Al5Cu2Ni3 (space group P4/mmm), uniaxial [110] strain of +3%, laterally clamped; GGA-PBEsol (remark: doubtful: the k-mesh, or the interpolation on it, may be too coarse); density of states within about 0.2 eV of the Fermi level: 0.267 states/eV per atom
SnHg2NiLi4 (space group R3m), +0.8% [0001] uniaxial strain; r²SCAN; density of states within about 0.2 eV of the Fermi level: 0.324 states/eV per atom; energy relative to the unstrained cell: 0.277 meV/atom; uniaxial stress, positive in tension: 0.647 GPa
Nb2TaN3 (space group Cm), (001) biaxial strain, ε = -1.6%; GGA-PBE; density of states within about 0.2 eV of the Fermi level: 0.088 states/eV per atom
MnCuAs (space group Pmm2), (001) biaxial strain, ε = -0.5%; GGA-PBEsol; density of states within about 0.2 eV of the Fermi level: 0.642 states/eV per atom; spin polarisation near the Fermi level: 11.44 %; largest spin moment on one atom: 3.179 μB; energy relative to the unstrained cell: 0.508 meV/atom; mean in-plane stress, positive in tension: -0.964 GPa [measured: MnCuAs (Pnma): ordered moment = 4.3 μB (for Mn, give or take 0.2, at 6 K, by neutron diffraction, on a single crystal of Cu₀.₉₈Mn₀.₉₆As)]
fluorite-type PtSn2 (space group Fm-3m); WC; density of states within about 0.2 eV of the Fermi level: 0.355 states/eV per atom; mean Fermi velocity: 8.780 10⁵ m/s
VGe3 (space group Pm-3n); GGA-PBEsol; density of states within about 0.2 eV of the Fermi level: 0.550 states/eV per atom; largest spin moment on one atom: 1.359 μB
ReSSe (space group R3m); PBE+D3(BJ); density of states within about 0.2 eV of the Fermi level: 0.704 states/eV per atom; mean Fermi velocity: 3.461 10⁵ m/s
LaPtSn (space group F-43m), on the lattice of ThPtSn; LDA; density of states within about 0.2 eV of the Fermi level: 1.842 states/eV per atom; mean Fermi velocity: 1.753 10⁵ m/s